Calculated properties

When BeYBr (space group P3̄m1, trigonal) is calculated with PBEsol with the coupling to phonons, the electronic specific heat coefficient γ is 8.53 mJ/(mol K²).

We ran r2SCAN on Bi₂Pd₂Cs (space group I4/mmm, tetragonal) and found that its V/N is 32 Å³ per atom.

We ran PBEsol, harmonic on Zr₂BN (space group Cmcm, orthorhombic) and found that its lowest Γ-point optical phonon frequency (PBEsol, negative if imaginary) is 125 cm⁻¹, its PBEsol maximum zone-center phonon frequency without the nonanalytic term is 761 cm⁻¹, its PBEsol frequency of the softest cell-doubling mode (negative values denote imaginary modes) is 68 cm⁻¹, its most negative phonon frequency (PBEsol, 0 if no imaginary modes) is 0 cm⁻¹, its PBEsol highest phonon frequency ω_max is 782 cm⁻¹ and its centroid of the PBEsol phonon density of states is 366 cm⁻¹.

When NaLi5Sn2 (space group R3m) (wavelength: 633, thickness: 10) is calculated with PBEsol, the polarised reflectance contrast ΔR at 633 nm is 0 points.

We ran r2SCAN+rVV10 on Cs3BiBr6 (space group P21/c) and found that its magnetic moment is 0.0 μB per atom.

When TaAlPbBaO₆ (space group F4̄3m, cubic) is calculated with HSE06, the theoretical band-gap energy is 4.6 eV.

When AgCuBa (space group P6̄m2, hexagonal) (wavelength: 633, thickness: 10) is calculated with r2SCAN, the minimum principal-axis plasma energy ħω_p,min is 3.37 eV, the R(633 nm) is 57 %, the plasmonic quality factor −ε1/ε2 at 633 nm is 0.54, the lightness in CIE L*a*b* colour space is 78, the colour coordinate a* is 2 and the b* component in CIE L*a*b* color space is 8.

When KNaI₂O₆ (space group P2₁/c, monoclinic) is calculated with a symmetry test for piezoelectricity, the magnitude of the longitudinal piezoelectric coefficient d33 along c is 0.0 pC/N, the maximum thickness-extensional electromechanical coupling k_t² is 0.0 %, the maximum longitudinal piezoelectric coefficient d33 is 0.0 pC/N, the maximum longitudinal piezoelectric constant e33 is 0.00 C/m², the maximum e31,f is 0.00 C/m² and the maximum piezoelectric voltage constant g33 is 0 mV m/N.

When HgPd₂Ca₂ (space group Immm, orthorhombic) is calculated with r2SCAN, the magnetic moment is 0.0 μB per atom.

When LuOF (space group P2₁/c, monoclinic) is calculated with r2SCAN, the magnetic moment is 0.0 μB per atom.

When CdCs₂Ge₄ (space group Imm2, orthorhombic) (gap: HSE06, wavelength: 1550, thickness: 500) is calculated with r2SCAN+rVV10 with independent particles and HSE06's gap, the ion-clamped dielectric constant within the independent-particle approximation (IPA) is 7.39.

We ran r2SCAN on LaZn4 (space group I4/mmm) and found that its ΔEf is -0.4 eV/atom. When LaZn4 (Cmcm) is measured, the formation enthalpy is -162 kJ/mol (powder, 298 K, solution calorimetry in liquid tin).

We ran r2SCAN on chalcopyrite CdGeP₂ (space group I4̄2d, tetragonal) and found that its electron effective mass is 0.12 m_e.

When TiCaOF₄ (space group Pc, monoclinic) is calculated with r2SCAN, the V/N is 14 Å³ per atom.

When CuHf₂H₃ (space group P4/nmm, tetragonal) is calculated with r2SCAN, the crystallographic density Dx is 11.49 g cm⁻³, the E_hull (compound itself excluded from the hull) is 23 meV atom⁻¹, the cohesive energy per atom is 4.36 eV/atom and the D(EF) is 0.28 per eV per atom.

We ran r2SCAN on BeLi₂SiS₄ (space group I4̄, tetragonal) and found that its ΔEf is -1.2 eV/atom.